Simulation summary

MgCd2ZnS4 (Cm) by DFT (r2SCAN) → volume 23.2 Å³ per atom
V4Fe3AgO12 (R-3) by PBE+U → calculated k-mesh bandgap (can be wider than the actual bandgap, values under 0.1 eV given as 0) 0.61 eV
perovskite potassium tantalate, +2.4% biaxial strain in the (111) plane by DFT (PBE) (remark: without LO-TO splitting) → top zone-centre optical mode 488 cm⁻¹ [experiment: unstrained KTaO3 (cubic perovskite, Pm-3m): highest zone-centre phonon = 838 cm⁻¹ (295 K, infrared reflectance)]
MoCu5 (Cm) by PET-OMat-S (machine-learned potential) → enthalpy of formation 0.19 eV/atom
Pd2In (P63/mmc) by DFT (PBE) → DOS within ~0.2 eV of EF 0.378 states/eV per atom
InGaSSe, 2D sheet, +0.75% biaxial strain in its plane by DFT (PBEsol) (remark: without LO-TO splitting) → top zone-centre optical mode 304 cm⁻¹
Mo3NbN4 (Pm-3m) by DFT (PBE) (remark: doubtful) → DOS within ~0.2 eV of EF 0.586 states/eV per atom
SrZn2PAs (P4mm) by DFT (r2SCAN) → reciprocal of the direction-averaged inverse hole effective mass 0.371 m_0
CrGeTe2 (Pnnm), -0.8% biaxial strain in the (001) plane by DFT (PBE) → volume 25.3 Å³ per atom
Ca2Co7P4 (Pmn21) by DFT (PBE) → enthalpy of formation -0.69 eV/atom
AuInO2 (R-3m), on the lattice of AgInO2 by DFT-LDA → DOS within ~0.2 eV of EF 0.160 states/eV per atom, average band velocity magnitude at EF 2.024 10⁵ m/s
In6Ga6TeS2Se9 (P31m), +2.4% biaxial strain in the (0001) plane by PBE+D3(BJ) (remark: doubtful: the gap is so narrow that the bands may be crossed or inverted) → calculated minimum direct energy gap 0.114 eV
In2GaP3 (Imm2), -0.75% uniaxial strain along [100] by PBE+SOC → conduction-band effective mass 0.09 m_0
Ge2Sb2Se2Te3 (Cm), +1.5% biaxial strain in the (001) plane by DFT (PBE) → strain energy per atom 3.068 meV per atom, mean in-plane normal stress in the tension-positive convention 1.055 GPa
hcp copper (P63/mmc) by DFT (r2SCAN) → DOS within ~0.2 eV of EF 0.308 states/eV per atom, average band velocity magnitude at EF 10.21 10⁵ m/s
Ti5C2N3 (C2/m), +1% biaxial strain in the (001) plane by PET-OMat-S (machine-learned potential) → volume 10.0 Å³ per atom
CdMg4O5 (I-4m2) by DFT (r2SCAN) → volume 12.7 Å³ per atom
SnIn2Te4, 2D sheet by DFT (PBEsol) → electron work function 5.00 eV
SrZrAl8 (C2/m) by PET-OMat-S (machine-learned potential) (remark: without LO-TO splitting) → top zone-centre optical mode 337 cm⁻¹
PbZnS2 (P3m1) by PET-OMat-S (machine-learned potential) → lowest q = 0 optical phonon frequency ν_opt (minus sign if imaginary) 31.64 cm⁻¹
wurtzite CdTe (P63mc), -0.5% uniaxial strain along [1-100] by DFT-LDA → calculated minimum direct energy gap 0.688 eV [experiment: CdTe (P63mc): band gap = 1.47 eV (film, UV-Vis absorption)]
CuZr (Cmcm) by DFT (PBEsol) → volume 16.9 Å³ per atom
CaCdGeSe3 (P-6) by DFT (PBE) → bulk elastic modulus 42 GPa
ScTaO4 (scandium tantalate) (P-4m2) by DFT (r2SCAN) (remark: doubtful: it includes the strain energy of another functional's geometry) → enthalpy of formation -3.36 eV/atom
BaZrPCl (R3m) by DFT (PBE) → DOS within ~0.2 eV of EF 0.423 states/eV per atom, average band velocity magnitude at EF 2.896 10⁵ m/s
HfTa2C3 (P-3m1), -0.5% uniaxial strain along [1-100] by DFT (PBE) → DOS within ~0.2 eV of EF 0.269 states/eV per atom, strain energy per atom 0.430 meV per atom, uniaxial stress (tension positive) -2.473 GPa
YAlN2 (R-3m) by MACE-MPA-0 (machine-learned potential) → Voigt–Reuss–Hill shear modulus 91.17 GPa, modulus of elasticity (Hill average) 235.2 GPa, elastic stiffness coefficient c11 323.2 GPa, elastic stiffness coefficient c12 142.1 GPa, elastic stiffness coefficient c13 82.52 GPa, elastic stiffness coefficient c33 419.0 GPa
ZnHgS2 (P-4m2), +1.5% uniaxial strain along [100] by SevenNet-0 (machine-learned potential) → lowest q = 0 optical phonon frequency ν_opt (minus sign if imaginary) 51.61 cm⁻¹
MgZn4S4Se (R3m) by DFT (PBEsol) → calculated minimum direct energy gap 1.740 eV
Sn3Ge4Si3 (Cm) by PET-MAD-S 1.6 (machine-learned potential) → lowest q = 0 optical phonon frequency ν_opt (minus sign if imaginary) 35.35 cm⁻¹
ordered Cd0.2Hg0.8S (P3m1) by PET-OMat-S (machine-learned potential) → volume 26.8 Å³ per atom
ordered W0.5Mo0.5S2, 2D sheet by HSE06@PBE → calculated electronic band gap 2.29 eV